Calculated properties

When cubic Cu2O (space group Pn-3m, cubic) ((001)-plane biaxial strain: +2.4%) is calculated with r²SCAN, the V/N is 13 Å³ per atom. When unstrained Cu2O (Pn-3m) is measured, the volume is 12.96 Å³/atom (diffraction).

When Pb3Sn2ZnS6 (space group P4mm) is calculated with PBEsol, the V/N is 24 Å³ per atom.

We ran PBE on tetragonal CuSe (space group P4_2/mmc, tetragonal) and found that its V/N is 22 Å³ per atom. Experimentally, CuSe (P63/mmc) has a volume of 19.31 Å³/atom (diffraction).

When monoclinic HfSiO4 (space group P2_1, monoclinic) ((001)-plane biaxial strain: -1%) is calculated with PBEsol, the V/N is 20 Å³ per atom. Experimentally, unstrained HfSiO4 (I41/amd) has a volume of 10.73 Å³/atom (diffraction).

We ran PBE+D3(BJ) on orthorhombic ReMo3S8 (space group Imm2, orthorhombic) ((001)-plane biaxial strain: +1%) and found that its V/N is 17 Å³ per atom.

We ran revPBE on rhombohedral In3B2P3Sb2 (space group R3m, rhombohedral) (at 4 gigapascals) and found that its V/N is 22 Å³ per atom.

We ran PBE on monoclinic NaKH2Te2 (space group Pm, monoclinic) (+3.6% axial strain in the [010] direction) and found that its V/N is 30 Å³ per atom.

We ran Tersoff (force field) on hexagonal SiGe3 (space group P-6m2, hexagonal) (+1% axial strain in the [1-100] direction) and found that its V/N is 22 Å³ per atom.

We ran SevenNet-l3i5 (machine-learned potential) on tetragonal In2Ba3O6 (space group I4/mmm, tetragonal) and found that its V/N is 18 Å³ per atom. In experiments on In2Ba3O6 (I4/mmm), the volume is 17.29 Å³/atom (diffraction).

We ran PBEsol on rhombohedral SnGaMo3Zr3 (space group R3, rhombohedral) and found that its V/N is 18 Å³ per atom.

When cubic Ag2Te (space group F-43m, cubic) (at 1 gigapascals) is calculated with PBE, the V/N is 24 Å³ per atom. In experiments on Ag2Te (P21/c) at ambient pressure, the volume is 22.58 Å³/atom (295 K, diffraction).

When orthorhombic TiZrSn2O6 (space group Amm2, orthorhombic) is calculated with PBE, the V/N is 15 Å³ per atom.